Computed values

W3MoO12 (I4mm), -1% biaxial strain in the (110) plane by hybrid DFT (HSE06) => lattice parameter along the a axis 7.460 angstrom, c 7.908 angstrom, calculated density 6.335 g cm⁻³, ⟨dNN⟩ 1.805 angstrom, shortest bond length from O to its first coordination sphere 1.701 angstrom, first-shell O bond distance (max.) 1.892 angstrom
UPt2 (Cmcm) by DFT (PBEsol) => lattice parameter along the a axis 4.111 angstrom, b-axis lattice constant 9.722 angstrom, c 5.586 angstrom, calculated density 18.69 g cm⁻³, ⟨dNN⟩ 2.793 angstrom; vs measured: a = 4.12, b = 9.68, c = 5.6 Å (diffraction, on the paper's own axes)
Rb2AgRuF6 (Fm-3m) by DFT (r2SCAN) => lattice parameter along the a axis 8.729 angstrom, calculated density 4.932 g cm⁻³, ⟨dNN⟩ 2.260 angstrom
Heusler MnCo2Si (Fm-3m), +2% biaxial strain in the (111) plane by DFT (PBEsol) => lattice parameter along the a axis 5.614 angstrom, calculated density 7.545 g cm⁻³, ⟨dNN⟩ 2.376 angstrom, shortest bond length from Mn to its first coordination sphere 2.391 angstrom, first-shell Mn bond distance (max.) 2.444 angstrom, lattice strain perpendicular to the (111) planes -1.092 %; vs measured: unstrained MnCo2Si (Fm-3m): a = 5.659 Å (single crystal, 298 K, single-crystal X-ray diffraction)
GdOH (R-3m), +1.5% biaxial strain in the (0001) plane by DFT (PBEsol) => lattice parameter along the a axis 3.852 angstrom, c 18.49 angstrom, calculated density 7.306 g cm⁻³, ⟨dNN⟩ 2.304 angstrom, shortest bond length from O to its first coordination sphere 2.288 angstrom, first-shell O bond distance (max.) 2.313 angstrom
Ca4Ti3O10 (I4/mmm) by hybrid DFT (HSE06) => lattice parameter along the a axis 3.841 angstrom, c 27.15 angstrom, calculated density 3.846 g cm⁻³, ⟨dNN⟩ 2.048 angstrom, shortest bond length from Ti to its first coordination sphere 1.910 angstrom, first-shell Ti bond distance (max.) 1.967 angstrom
In2Ga2SSe5 (Cm) by rev-vdW-DF2 => lattice parameter along the a axis 19.95 angstrom, b-axis lattice constant 3.760 angstrom, c 6.879 angstrom, calculated density 5.446 g cm⁻³, ⟨dNN⟩ 2.559 angstrom, conventional unit-cell parameter β 109.8 °
Sn5STe4 (R3m) by DFT (PBEsol) => lattice parameter along the a axis 4.376 angstrom, c 53.18 angstrom, calculated density 6.416 g cm⁻³, ⟨dNN⟩ 3.056 angstrom, shortest bond length from Sn to its first coordination sphere 2.899 angstrom, first-shell Sn bond distance (max.) 3.149 angstrom